Pb2GeSiO8 (P3, trigonal) was studied in DFT-PBEsol, where its cell volume per atom equals 21 Å³/atom. Within MACE-MPA-0 (machine-learned potential), SiS2 (P3221, trigonal) is found to have a cell volume per atom of 23 Å³/atom. In the lab, SiS2 (I-42d) shows a volume of 21.34 Å³/atom (diffraction). Within DFT-PBEsol, MgGeO3 (C2/m, monoclinic) (-1% (001) biaxial strain) is found to have a cell volume per atom of 11 Å³/atom. Experiment gives unstrained MgGeO3 (C2/c) a volume of 10.88 Å³/atom (293 K, diffraction). Within MACE-MPA-0 (machine-learned potential), Ti2SrPbO6 (P4/mmm, tetragonal) is found to have a cell volume per atom of 12 Å³/atom. Cd2SSe (R3m, rhombohedral) (R3m ordered phase, 50% dissimilar pairs) was studied in DFT-PBE, where its cell volume per atom equals 28 Å³/atom. Within DFT-PBEsol, B2 AlRu (Pm-3m, cubic) (pressurized to 6 GPa) is found to have a cell volume per atom of 13 Å³/atom. Measurements on AlRu (Pm-3m) at ambient pressure find a volume of 13.39 Å³/atom (diffraction). SnMnBa2O6 (P-3m1, trigonal) (+1% [0001] uniaxial strain) was studied in MACE-MPA-0 (machine-learned potential), where its cell volume per atom equals 16 Å³/atom. cubic perovskite HfPbO3 was studied in PW91, where its cell volume per atom equals 14 Å³/atom. In the lab, HfPbO3 (Pbam) shows a volume of 13.97 Å³/atom (diffraction). Within DFT-PBE, Hf2Nb3N5 (R-3m) (at 20 GPa) is found to have a cell volume per atom of 11 Å³/atom. Sn2TlIr2 (P-3m1, trigonal) was studied in DFT-PBEsol, where its cell volume per atom equals 20 Å³/atom. Within DFT-PBEsol, Fe2CoPd (P4/mmm) (-1.5% biaxial strain in the (001) plane) is found to have a cell volume per atom of 12 Å³/atom. TiNbSi4 (C2/m, monoclinic) (-0.75% (001) biaxial strain) was studied in DFT-r2SCAN, where its cell volume per atom equals 14 Å³/atom. Within DFT-PBEsol, BaBiO3 (Pm-3m) is found to have a cell volume per atom of 17 Å³/atom. Experiment gives BaBiO3 (C2/m) a volume of 16.35 Å³/atom (diffraction). Ga3InSb4 (Amm2, orthorhombic) was studied in SevenNet-0 (machine-learned potential), where its cell volume per atom equals 32 Å³/atom. TaSe4 (P4/mcc, tetragonal) was studied in WC, where its cell volume per atom equals 22 Å³/atom. Within MACE-MPA-0 (machine-learned potential), ScLaO3 (P3m1, trigonal) is found to have a cell volume per atom of 14 Å³/atom. Experiment gives ScLaO3 (Pnma) a volume of 13.31 Å³/atom (diffraction).